1. orthorhombic CdCo6Mn5 (No. 65): SevenNet-l3i5 (machine-learned potential) E_form 0.13 eV/atom
2. Hf2CoN2 (I4/mmm): DFT-PBEsol V/N 11.3 Å3/atom
3. Cs2TaOBr5 (I4mm), at 1.5 GPa: ωB97X theoretical band gap 7.81 eV
4. tetragonal Cu3Fe (No. 139): DFT-HSE06 min. optical phonon freq. at Γ (imag. as negative) 159.0 cm^-1
5. CsCl-type AlIr: GW (G0W0@PBE) theoretical band gap 0.00 eV
6. MgLaPt2Al2 (P-3m1): DFT-HSE06 electronic density of states near the Fermi level (within about 0.2 eV) 0.492 states/eV per atom
7. MoN (P63/mmc), -1.5% biaxial strain in the (11-20) plane: DFT-HSE06 theoretical band gap 0.00 eV; vs lab value: unstrained MoN (P63mc): band gap 0 eV (a metal, no gap)
8. cubic lithium bromide (No. 221): PBEsol0 theoretical smallest direct gap 5.607 eV; vs lab value: LiBr (NaCl structure, Fm-3m): band gap 7.95 eV
9. Ni5CuSb2 (R-3m), R-3m order with 100% unlike pairs: DFT-PBEsol theoretical band gap 0.00 eV
10. rhombohedral GaIrRuCr (No. 160), [1-100] axis strained uniaxially by +1%: PBEsol+DMFT maximum PM-phase persistent d-shell moment 2.481 Bohr magnetons, largest instantaneous d-shell magnetic moment 2.900 Bohr magnetons
11. orthorhombic Co2Mn2TiZr (No. 44): PBEsol+DMFT maximum PM-phase persistent d-shell moment 0.745 Bohr magnetons, largest instantaneous d-shell magnetic moment 2.149 Bohr magnetons, m*/m_band 1.648
12. HgInTeI (P3m1), +1.6% biaxial strain in the (0001) plane: DD-RSH-CAM theoretical band gap 1.40 eV
13. trigonal AlSbSiS (No. 156): HSE06+D3(BJ) theoretical band gap 1.35 eV
14. BaZnSb2 (P4/nmm), +2.4% biaxial strain in the (001) plane: HSE12s theoretical band gap 0.00 eV
15. K2MnCl4Br2 (I4/mmm), +2.4% uniaxial strain along [001]: DD-r²SCANH magnetization M 0.33 μB per atom
16. hexagonal BiPbRb (No. 186), biaxial ε∥ = +1%, (11-20) plane: GW (G0W0@HSE06) theoretical smallest direct gap 0.631 eV